Calculated properties

| crystal | symmetry | system | method | remark | result | measured |
|---|---|---|---|---|---|---|
| weberite Sr2Sb2O7 | - | (001)-plane biaxial strain: -1.6% | r²SCAN | - | εs 13 | - |
| GaAl2N3 | P-3m1 | - | HSE06 | - | calculated min. direct gap 5.559 eV | GaAl2N3 (alloy, P63mc): band gap 4.87 eV (film, optical transmittance and reflectance) |
| MgAuZn2Se4 | I-42m | +2.4% biaxial strain in the (001) plane | r²SCAN | - | density of states N(E) averaged over approximately EF ± 0.2 eV 0.680 states/eV per atom; strain energy per atom 4.232 meV/atom; direction-averaged in-plane stress σip (positive for tension) 1.059 GPa | - |
| CdSb2S4 | C2/m | - | PET-OMat-S+D3(BJ) (machine-learned potential) | - | average volume per atom 23 Å^3/atom | - |
| Ga3BN3As | P3m1 | - | PBEsol | - | lowest ω_opt(Γ) (< 0 if imaginary) 86.50 cm⁻¹ | - |
| Ag2NaInI4 | P2/m | - | PET-MAD-S 1.6 (machine-learned potential) | - | lowest ω_opt(Γ) (< 0 if imaginary) 11.14 cm⁻¹ | - |
| Au2NbHf5 | P-4m2 | - | PBEsol+DMFT | - | calculated electronic band gap 0.0 eV | - |
| Sn2Ge2STe3 | R3m | - | PBEsol | doubtful: the gap is so narrow that the bands may be inverted | average electron effective mass 0.16 m_e | - |
| Be2SbN3 | Cmc21 | pressurized to 10 GPa | PBEsol | - | lowest ω_opt(Γ) (< 0 if imaginary) 134.4 cm⁻¹; average ε∞ 6.390; isotropically averaged refractive index n(λ → ∞) 2.528 | - |
| GaIn2Sc4N7 | R3m | - | r²SCAN | - | hole conductivity effective mass (directional harmonic mean) 0.478 m_e | - |
| AgCd2Fe | P4/mmm | (001)-plane biaxial strain: +3% | r²SCAN | doubtful: the differences between the cells may be largely numerical noise or rounding | lowest ω_opt(Γ) (< 0 if imaginary) 81.62 cm⁻¹ | - |
| GaCr2C | C2/m | - | PET-OMat-S (machine-learned potential) | - | bulk modulus B 156 GPa | GaCr2C (MAX 211): bulk modulus 188 GPa (anvil cell compression) |